Calculated properties

| crystal | space group | theory | volume per atom [Å^3/atom] | measured |
|---|---|---|---|---|
| Zr8GaCo3 | P422 | DFT-r2SCAN | 18.8 | - |
| orthorhombic Rb3KNa2Li2Te4 | Fmm2 | DFT-r2SCAN | 34.6 | - |
| monoclinic Y4Ni3PdSi2 | Cm | PET-OMat-S (machine-learned potential) | 18.6 | - |
| La3Bi2Te | P-3m1 | DFT-r2SCAN | 36.1 | - |
| tetragonal NbPd3Zn2 | P4/mmm | r2SCAN+rVV10 | 14.5 | - |
| monoclinic CaHgO2 | C2/m | DFT-PBEsol | 17.0 | - |
| orthorhombic Nb3HfO8 | Pmmm | DFT-PBEsol | 11.9 | - |
| TiAuAl | F-43m | MS0 | 18.5 | - |
| cubic La6CSb2 | Fm-3m | r2SCAN+D3(BJ) | 28.5 | - |
| D024 ZrPt3 | P63/mmc | EAM (force field) | 17.5 | ZrPt3 (Pm-3m): volume 15.88 Å³/atom (diffraction) |
| orthorhombic WCrB | Immm | DFT-r2SCAN | 10.8 | - |
| tetragonal LaRhPdIn2 | P4/nmm | r2SCAN+rVV10 | 22.2 | - |